First-principles data

Sr2InSbO6 (space group P21/c), neutral In vacancy, 40-atom cell, from the pure elements by r2SCAN+D3(BJ)-ATM (remark: doubtful: it includes the strain energy of another functional's geometry) → defect formation enthalpy ΔH_f 9.42 eV
Al7P4As3 (space group Cm), neutral point defect As(Al) (site 2 of 7), 42 atoms per supercell, pure elements as reference by r2SCAN+D3(BJ)-ATM (remark: doubtful: it includes the strain energy of another functional's geometry) → defect formation enthalpy ΔH_f 2.94 eV
NbMo2Al8 (space group C2/m), (100) surface, 4.5 Å film by r2SCAN+D3(BJ)-ATM+SOC → work function 4.13 eV
Ti-Mo-Cu compound Ti2MoCu (space group Fm-3m), (110) surface plane, 8.7 Å thick film by DFT (r2SCAN) → mean nearest-neighbour distance 2.601 Å, film thickness (nucleus to nucleus) 6.461 Å, min. internuclear distance 2.565 Å
Nb3N2 (space group R-3c), neutral H interstitial, 40-atom cell by hybrid DFT (HSE06) → density of electronic states g(E) within roughly 0.4 eV on either side of the Fermi level 0.366 states/eV per atom
TaPtGe (tantalum platinum germanide) (space group P21/m) by hybrid DFT (HSE06) → volume per atom 16.1 Å³/atom
CsHg2TlSe4 (cesium mercury thallium selenide) (space group I222) by DFT (r2SCAN) → strong-absorption onset (α = 10 μm⁻¹) 2.222 eV, real refractive index (193 nm) 1.622, optical constant k at λ = 193 nm 1.306
Au-Ag-In compound Au2AgIn (space group I-4m2), (100) surface plane, 6.1 Å thick film by HSEsol+SOC → density of electronic states g(E) within roughly 0.2 eV on either side of the Fermi level 0.318 states/eV per atom
Sc4CN (space group C2/m) by MACE-MPA-0 (machine-learned potential) → bulk modulus 95 GPa
TiSn3S3Se5 (space group Pm) by r2SCAN-L (remark: doubtful) → orientationally averaged effective hole mass (harmonic average) 0.511 m0
Sn3Ge3Si10 (space group Cm), point defect In(Ge) (site 1 of 3), 1 in every 6 substituted by DFT (PBEsol) → density of electronic states g(E) within roughly 0.4 eV on either side of the Fermi level 0.105 states/eV per atom
Sr-Zn compound SrZn2 (space group P6/mmm), point defect Ga(Zn), 1 in every 24 substituted by hybrid DFT (HSE06) → density of electronic states g(E) within roughly 0.4 eV on either side of the Fermi level 0.595 states/eV per atom
Hf3Zr3TaN8 (hafnium zirconium tantalum nitride) (space group R-3m), neutral point defect V(N) (5-fold site), 30 atoms per supercell, pure elements as reference by hybrid DFT (HSE06) (remark: doubtful: it includes the strain energy of another functional's geometry) → defect formation enthalpy ΔH_f 3.20 eV
ScAgTe2O8 (space group Cmmm), (010) surface, 3.6 Å film by DFT (PBEsol) → work function 5.62 eV
CaLaPtSi (calcium lanthanum platinum silicide) (space group Pm) by DFT (r2SCAN) → density of electronic states g(E) within roughly 0.4 eV on either side of the Fermi level 0.652 states/eV per atom, G_VRH 23.10 GPa, Young's modulus (Voigt–Reuss–Hill average) 62.25 GPa, highest Gamma-point phonon wavenumber of the calculated cell 315.4 1/cm, mixing enthalpy with respect to P21/m Ca2PtSi and P21/m La2PtSi 1.491 meV per atom, isotropic Poisson ratio (VRH) 0.348
Fe3N2 (iron nitride) (space group Pnma), (001) surface plane, 11.0 Å thick film by DFT (r2SCAN) → theoretical electronic band gap 0.00 eV
HfSeTe (space group Pm), point defect Sb(Se) (site 2 of 4), 1 in every 8 substituted by HSE12s → density of electronic states g(E) within roughly 0.4 eV on either side of the Fermi level 0.158 states/eV per atom
Ba-Zn-Ga compound BaZnGa (space group Pnma), (010) surface plane, 9.7 Å thick film by vdW-DF-cx (remark: doubtful: it includes the strain energy of another functional's geometry) → surface energy σ 0.97 J/m^2
α-quartz GeO2 (space group P3121) by SevenNet-0 (machine-learned potential) → volume per atom 14.3 Å³/atom [measured: volume = 13.54 Å³/atom (298 K, diffraction)]
Cr-Ni compound CrNi4 (space group I4/m), (100) surface plane, 8.3 Å thick film by optB88-vdW (remark: doubtful) → density of electronic states g(E) within roughly 0.2 eV on either side of the Fermi level 1.354 states/eV per atom
Ta-W-Ru compound Ta5W4Ru (space group P4/mmm) by rev-vdW-DF2 → density of electronic states g(E) within roughly 0.2 eV on either side of the Fermi level 0.508 states/eV per atom
Mo2CrMn3 (space group R-3m), neutral Mo-on-Mn antisite, 24-atom cell by DFT (PBEsol) → density of electronic states g(E) within roughly 0.4 eV on either side of the Fermi level 1.291 states/eV per atom
Hf2ZrTiN2 (hafnium zirconium titanium nitride) (space group Amm2), neutral point defect V(Hf), 24 atoms per supercell, pure elements as reference by SevenNet-l3i5 (machine-learned potential) → defect formation enthalpy ΔH_f 2.54 eV
Sr4AuN2I (space group R-3m), neutral point defect V(Au), 32 atoms per supercell by DFT (PBEsol) (remark: doubtful: the moment doesn't fit the electron count, so bands are partly filled on this k-mesh) → net spin magnetization integrated over the cell 0.859 μ_B, max. atomic spin moment m_s 0.035 μ_B
K2TlCl3 (potassium thallium chloride) (space group Immm), (001) surface plane, 6.7 Å thick film by PET-OMAD-S (machine-learned potential) → surface energy σ 0.27 J/m^2
Ru4RhAl5 (space group P4/m) by SevenNet-l3i5 (machine-learned potential) → G_VRH 70.88 GPa, Young's modulus (Voigt–Reuss–Hill average) 191.0 GPa, elastic constant C11 311.0 GPa, elastic constant C12 165.7 GPa, elastic constant C13 148.4 GPa, elastic constant C33 327.8 GPa
TiNi2Sn (space group Fm-3m), Sb substituting for Sn, 1 in 8 by r2SCAN+SOC → substitution energy 0.16 eV
PbTiO3 (lead titanium oxide) (space group P21/m), neutral point defect V(Pb), 30 atoms per supercell, pure elements as reference by BEEF-vdW (remark: doubtful: it includes the strain energy of another functional's geometry) → defect formation enthalpy ΔH_f 4.30 eV
K2Li3I5 (space group C2/m), Mg substituting for Li (4-fold site), 1 in 9 by HSE06+SOC → theoretical widest DOS gap near the Fermi level E_F 2.893 eV, theoretical E_LUMO − E_HOMO 1.073 eV, net spin magnetization integrated over the cell 0.998 μ_B, max. atomic spin moment m_s 0.152 μ_B, maximum absolute local orbital moment 0.002 μ_B
Pt-In compound PtIn5 (space group P21/m), (100) surface plane, 12.5 Å thick film by BEEF-vdW → density of electronic states g(E) within roughly 0.4 eV on either side of the Fermi level 0.438 states/eV per atom
Sn2Ge2AsO7 (space group Cm), distant dopant pair by DFT (PBEsol) → shortest As–As distance 4.356 Å
Mg-Pd-Cu compound Mg4Pd5Cu (space group P4/mmm) by hybrid DFT (HSE06) → density of electronic states g(E) within roughly 0.2 eV on either side of the Fermi level 0.228 states/eV per atom